PET-OMat-S (machine-learned potential) run on Fe7Co [Pmmm] finished: lowest optical-branch frequency at the BZ center (negative for an imaginary mode) = 70.58 cm⁻¹
DFT (PBEsol) run on cubic Zn2Hf [No. 227], on the lattice of HfCo2 (remark: doubtful) finished: Voigt-Reuss-Hill Poisson ratio ν_VRH = 0.321
DFT (PBEsol) run on rhombohedral Al4NiRu [No. 166], +3% biaxial strain in the (10-10) plane finished: lattice constant c = 20.70 angstrom, volumetric mass density = 4.587 g/cm³, mean NN distance = 2.464 angstrom, shortest center-to-vertex distance in the Ru coordination polyhedron = 2.487 angstrom, largest Ru–ligand distance in the first coordination shell = 2.596 angstrom, lattice strain perpendicular to the (10-10) planes = -3.094 %
PET-OMat-S (machine-learned potential) run on cubic VSi [No. 216] finished: ΔE (vs. Cmmm phase) = 1303 meV atom⁻¹
optB88-vdW run on CaC2-type barium peroxide, +2% uniaxial strain along [100] finished: V/N = 17.1 A^3/atom; vs measured: unstrained BaO2 (I4/mmm): volume 16.52 Å³/atom (diffraction)
SevenNet-l3i5 (machine-learned potential) run on ZrS2, sheet, on the lattice of TaS2 (remark: without LO-TO splitting) finished: top zone-centre optical mode = 380 cm⁻¹
HSE06@PBE run on hexagonal SiO2 (silica) [No. 180], -2.4% biaxial strain in the (0001) plane finished: calculated Eg (direct) = 7.543 eV; vs measured: unstrained SiO2 (P42/mnm): optical gap 8.75 eV (single crystal, 290 K, optical absorption threshold)
GFN1-xTB (tight binding) run on monoclinic SiGe [No. 11], -1% biaxial strain in the (001) plane finished: lowest optical-branch frequency at the BZ center (negative for an imaginary mode) = 67.09 cm⁻¹
DFT (PBE) run on tetragonal InScN2 [No. 123] finished: V/N = 12.3 A^3/atom
DFT (PBEsol) run on tetragonal LaB4 (lanthanum tetraboride) [No. 127] finished: V/N = 11.0 A^3/atom; vs measured: volume 11.21 Å³/atom (diffraction)
PET-OMat-S (machine-learned potential) run on cubic AgTi3 [No. 221], -2% biaxial strain in the (001) plane finished: V/N = 16.9 A^3/atom; vs measured: unstrained AgTi3 (P4/mmm): volume 17.31 Å³/atom (diffraction)
DFT (PBE) run on artroeite (H2PbAlO2F3), -2.4% biaxial strain in the (001) plane finished: calculated band-gap energy = 4.41 eV